HfTaNbC3 (P3m1), neutral H interstitial, 24-atom cell, from the pure elements
functional: DFT (PBEsol)
energy of formation: 1.40 eV

SnSSe (Cm), sheet, 2 layers
functional: DFT (LDA)
remark: doubtful
IP: 6.20 eV

rhombohedral K₃Au₃Sb₂ (R3̄m, rhombohedral), neutral V_Sb, 32-site supercell
functional: hybrid DFT (HSE06)
calculated maximum bandgap in the neighbourhood of the Fermi energy: 0.980 eV
calculated E_LUMO − E_HOMO: 0.171 eV
maximum atom-resolved spin moment: 0.020 Bohr magnetons

triclinic Y₂Ga₂AlInN₆ (P1, triclinic)
functional: MACE-MPA-0+D3(BJ) (machine-learned potential)
bulk modulus: 146 GPa

monoclinic HfSnSeS₃ (C2/m, monoclinic)
functional: hybrid DFT (HSE06)
remark: doubtful: it includes the strain energy of another functional's geometry
ΔH_mix relative to Sn₂SeS₃ (P3̄m1) and Hf₂SeS₃ (P3̄m1): 44.76 meV per atom

tetragonal ScHf₃Al₁₂ (P4mm, tetragonal), Ga_Al (site 7 of 8), 1/24 substitution
functional: DFT (PBE)
density of states within about 0.4 eV of the Fermi energy: 0.289 states/eV per atom

rock salt NaBr (Fm3̄m, cubic), Se_Br, 1/16 substitution
functional: AM05
remark: doubtful: it includes the strain energy of another functional's geometry
ΔE_sub: 3.02 eV

δ-GaSe (P6₃mc, hexagonal), two-dimensional crystal, 1-layer
functional: HSE06@PBE
calculated band gap: 2.90 eV
experiment: GaSe (P63mc): band gap 3.5 eV (film, 1 layer, 77 K, scanning tunnelling spectroscopy)

(112̄0) trigonal ZnGeN₂ surface (P3m1, trigonal), 6.4 Å thick film
functional: DFT (PBEsol)
electron affinity (EA): 5.04 eV

trigonal TiNb₂Mo₂N₅ (P3m1, trigonal)
functional: DFT (PBE)
E_f: -0.91 eV per atom

(101̄0) rhombohedral CoF₃ surface (R3̄c, rhombohedral), 4.4 Å thick film
functional: DFT (PBE)
remark: not the ground state
IP: 8.27 eV

rhombohedral KAgCu₆O₄ (R3̄m, rhombohedral)
functional: MACE-MPA-0 (machine-learned potential)
remark: doubtful: it relaxed to a cell whose proportions differ from the given one's by over 8%
E_f: -0.54 eV per atom

(010) orthorhombic HfPtSi₂ surface (Pmc2₁, orthorhombic), 6.8 Å thick film
functional: DFT (PBEsol)
average nearest-neighbor distance: 2.502 Å
distance between the top and bottom atomic planes of the slab: 5.793 Å
shortest nearest-neighbor distance: 2.465 Å

(001) orthorhombic NiFe surface (Pmma, orthorhombic), 4.3 Å thick film
functional: DFT (r2SCAN)
magnetization M: 1.91 μB/atom

rhombohedral PbSnSSe (R3m, rhombohedral)
functional: WC
remark: without LO-TO splitting
ω_max(Γ): 188 cm-1

PdPtBrCl₃, two-dimensional crystal
functional: DFT (PBEsol)
E_f: -0.44 eV per atom